First-principles data

BaO8Sr3 in No. 25 by PET-MAD-S 1.6 (machine-learned potential) (remark: doubtful: it relaxed to a cell whose proportions differ from the given one's by over 8%) → volume 18 Å³ per atom
BrLiO2 in No. 138, -1.2% biaxial strain in the (001) plane by rev-vdW-DF2 → volume 14 Å³ per atom
Ba2CaSSe3Sr in No. 6 by SevenNet-l3i5 (machine-learned potential) → volume 32 Å³ per atom
Cu3Ta in No. 194 by SevenNet-0 (machine-learned potential) → volume 13 Å³ per atom
MoNiRu5Ti in No. 25 by DFT (LDA) → volume 13 Å³ per atom
MnFe2PtNi4 in P4/mmm by DFT-PBEsol → volume 11 Å³ per atom
AsAuCa in No. 187 by MS-PBEl → volume 23 Å³ per atom
Co7Fe2Ni3 in No. 8 by DFT-PBEsol → volume 11 Å³ per atom
BiLuO6Sr2 in No. 12 by DFT-r2SCAN → volume 15 Å³ per atom
I3Ir in No. 12 by rVV10 → volume 34 Å³ per atom
B2 RuTa in No. 221 by SCAN → volume 15 Å³ per atom [experiment: volume 16.19 Å³/atom (diffraction)]
Co11NiRu2Zn2 in No. 139, +2% biaxial strain in the (001) plane by DFT-PBEsol → volume 11 Å³ per atom